Formula & Space group & Case & Theory & Remark & Calculated min. direct gap [eV] & measured \\
\hline
GaAl$_4$P$_5$ & I$\bar{4}$m2 & - & PBE & - & 1.699 & - \\
HfZrTi2O8 & I-4m2 & (100) surface, 10.2 Å film & PBEsol & - & 3.053 & - \\
Sn$_3$GeO$_4$ & P2$_1$ & sheet, 2 layers & revTPSS & - & 1.857 & - \\
LiBC & P6$_3$/mmc & (11$\bar{2}$0) slab, 6.9 Å film & PBE & - & 1.084 & - \\
Cs$_2$AgCuO$_2$ & C2/m & (010) slab, 8.9 Å film & PBE & - & 0.855 & - \\
α-TeO$_2$ & - & (001) slab, 7.4 Å film & HSE06 & - & 4.628 & bulk TeO2 (alpha-TeO2 (paratellurite), P41212): smallest direct gap 3.79 eV (powder, diffuse reflectance spectroscopy) \\
Mo$_2$Te$_3$S & Cm & sheet, 2 layers & LDA & - & 0.758 & - \\
θ-Al2O3 & C2/m & (100) surface, 5.8 Å film & r²SCAN & - & 4.935 & bulk Al2O3 (α, R-3c): band gap 8.7 eV (single crystal) \\
ZB GaAs & - & - & WC & - & 0.313 & band gap 1.42 eV (cubic, direct) \\
Y$_2$CoAgBi$_2$ & R3m & (11$\bar{2}$0) slab, 4.6 Å film & PBE & doubtful: the gap is so narrow that the bands may be crossed or inverted & 0.131 & - \\
Ba$_2$PCl & R$\bar{3}$m & - & HSE06@PBE & - & 1.929 & - \\
YNbO$_4$ & P2/c & (001) slab, 10.5 Å film & PBE & - & 3.540 & bulk YNbO4 (monoclinic fergusonite, C2/c): band gap 4.55 eV (powder, UV-vis diffuse reflectance) \\
ZrOSe & P4/nmm & (100) slab, 5.5 Å film & HSE06@PBE & - & 1.818 & - \\
w-AlN & - & (11$\bar{2}$0) slab, 7.8 Å film & r2SCAN+D4 & - & 3.321 & bulk AlN (P63mc): band gap 6.0 eV (direct) \\
BaSrO$_2$ & P4/mmm & (110) slab, 8.0 Å film & PBE0@PBE & - & 3.833 & - \\
rutile-type ZrO$_2$ & P4$_2$/mnm & (001) slab, 6.5 Å film & HSE06@PBE & - & 6.005 & bulk ZrO2 (monoclinic, P21/c): smallest direct gap 5.3 eV (electron energy loss spectroscopy) \\